DFT results

crystal	symmetry	theory	result	experiment
beta-GaS	P63/mmc	DFT-r2SCAN	formation enthalpy -0.78 eV atom⁻¹	formation enthalpy = -209.3 kJ/mol (298 K)
MoNiLiCl₆	P222₁	r²SCAN+U+rVV10	formation enthalpy -1.31 eV atom⁻¹	-
Cu₂PbSiS₄	I4̄2m	DFT-r2SCAN	formation enthalpy -0.55 eV atom⁻¹	-
Th₃Mn₄LaN₈	P4/mmm	DFT-r2SCAN	volumetric mass density 9.19 g cm⁻³; decomposition energy (negative if stable) -21 meV per atom; crystal binding energy relative to isolated atoms 5.93 eV atom⁻¹; DOS(E_F) 0.13 per eV per atom	-
Tl₂Ba	Imma	DFT-r2SCAN	computed band gap 0.00 eV	-
LaLi₂As	Cmcm	DFT-r2SCAN	net spin moment 0.11 μB/atom	-
magnesium fluorosilicate	P312	DFT-r2SCAN	formation enthalpy -3.58 eV atom⁻¹	-
caesium tetrafluoroborate	F4̄3m	DFT-PBE	formation enthalpy -3.02 eV atom⁻¹	CsBF4 (Pnma): formation enthalpy = -1887.8 kJ/mol (298 K)
OsZrB	P6̄2m	DFT-r2SCAN	shear modulus 166.1 GPa; modulus of elasticity in tension 411 GPa	-
arsenic(V) oxide	I2₁3	r²SCAN+U	average volume per atom 21.5 Å^3/atom	As2O5 (P212121): volume = 12.07 Å³/atom (diffraction)
CrLi₂O₃	C2/c	DFT-r2SCAN	formation enthalpy -2.23 eV atom⁻¹	-
K2S3O10	C2	DFT-HSE06	computed E_g^dir 6.90 eV	-
Ba3Sn2O5(OH)4	C2/m	r²SCAN+rVV10	shear modulus 54 GPa; modulus of elasticity in tension 138 GPa	-
Ti₂HfO	Cmmm	DFT-r2SCAN	shear modulus 107.3 GPa; modulus of elasticity in tension 263 GPa	-
AuBa₂O₃Br	Cmcm	DFT-r2SCAN	formation enthalpy -1.94 eV atom⁻¹	-
VTiRb₂F₆	C2/m	DFT-HSE06	formation enthalpy -3.05 eV atom⁻¹	-